Computed values

We ran r2SCAN linear response on hexagonal nickel selenide (remark: above the gap, and may be far too high) and found that its linear-response magnon bandwidth W is 339 meV.
When molybdenum(V) sulfide in C2/c is calculated with r2SCAN+rVV10, the mass per unit volume is 4.59 g/cm3, the ΔE vs. competing phases is 372 meV/atom, the E_coh per atom is 4.39 eV per atom and the D(EF) is 0.46 per eV per atom.
When cobalt monoboride in Cmcm is calculated with r2SCAN meta-GGA (remark: the magnetic order is undecided), the net spin moment is 0.00 μB per atom.
When the hafnium titanium nitride Hf2Ti3N4 in P-3m1 is calculated with r2SCAN+DMFT at 600 K, the relative DMFT spectral weight of the magnetic ions at the poorer gap edge (taken as 0 for no gap or a gap set by a wide band) is 0.00 %.
When clinopyroxene magnesium metagermanate is calculated with r2SCAN meta-GGA, the cell volume per atom is 10.9 Å³ per atom. Experiment gives it a volume of 10.88 Å³/atom (293 K, diffraction).
When the silver arsenide Ag3As2 in P2/m (without spin polarization) is calculated with r2SCAN+rVV10, the mass per unit volume is 8.25 g/cm3, the E_coh per atom is 3.08 eV per atom and the D(EF) is 0.194 per eV per atom.
When the iridium tungsten selenide IrWSe5 in P21/c is calculated with r2SCAN+rVV10, the mass per unit volume is 8.17 g/cm3, the ΔE vs. competing phases is 59 meV/atom and the E_coh per atom is 4.61 eV per atom.
When CCuGe in P-3m1 is calculated with r2SCAN meta-GGA, the cell volume per atom is 13.4 Å³ per atom.
When bromine in Cmcm (without spin polarization) is calculated with r2SCAN+rVV10, the mass per unit volume is 4.28 g/cm3 and the E_coh per atom is 1.49 eV per atom. Experiment gives Br (orthorhombic, Cmce) a cohesive energy of 1.22 eV per atom. Experiment gives Br2 (solid, Cmce) a density of 4.05 g/cm³ (solid).
When GeIrO4 in I41md is calculated with r2SCAN meta-GGA, the mass per unit volume is 9.07 g/cm3, the ΔE vs. competing phases is 32 meV/atom and the E_coh per atom is 5.08 eV per atom.
When the calcium vanadium oxide CaVO2 in R-3m is calculated with r2SCAN+U, the formation energy is -2.71 eV per atom.
When the thallium lanthanum telluride TlLaTe2 in R-3m is calculated with r2SCAN+rVV10, the formation energy is -1.32 eV per atom.
When the strontium tungsten silicide SrW5Si3 in Pmm2 is calculated with r2SCAN meta-GGA, the net spin moment is 0.00 μB per atom.
We ran PBEsol+DMFT at 600 K with a fixed double counting on intermetallic LaCoPt4 in P6/mmm (double counting: fixed, kelvin: 600) and found that its relative DMFT spectral weight of the magnetic ions at the poorer gap edge (taken as 0 for no gap or a gap set by a wide band) is 0.00 %.
When intermetallic TaAu2 in P4/nmm is calculated with r2SCAN meta-GGA, the theoretical band gap is 0.00 eV.
When La2O4Si in Cmcm is calculated with r2SCAN meta-GGA, the formation energy is -3.31 eV per atom.
We ran r2SCAN+rVV10 on As2Se7Si in P63mc and found that its cell volume per atom is 26.4 Å³ per atom.
We ran r2SCAN meta-GGA on LuMgCo2 in Pmma and found that its net spin moment is 0.78 μB per atom.
We ran r2SCAN meta-GGA on BeZnGe2As4 in I-42m and found that its net spin moment is 0.00 μB per atom.
When the (01-18) ordered CaTe0.25Se0.75 surface in R-3m is calculated with r2SCAN+rVV10, the γ_surf is 0.51 J/m².
We ran r2SCAN+rVV10 on the (10-13) surface of epsilon-InSe in P-6m2 and found that its γ_surf is 0.63 J/m².
We ran PBEsol+DMFT at 600 K with a fixed double counting on V3Mn4Ga in P4/mmm (double counting: fixed, kelvin: 600) and found that its relative DMFT spectral weight of the magnetic ions at the poorer gap edge (taken as 0 for no gap or a gap set by a wide band) is 0.00 %.
When the vanadium nickel antimonide V3NiSb5 in P-1 is calculated with r2SCAN+rVV10, the cell volume per atom is 20.8 Å³ per atom.
When the titanium manganese silicide TiMnSi in Pnma (without spin polarization) is calculated with r2SCAN meta-GGA, the mass per unit volume is 5.50 g/cm3, the E_coh per atom is 4.65 eV per atom and the D(EF) is 0.925 per eV per atom.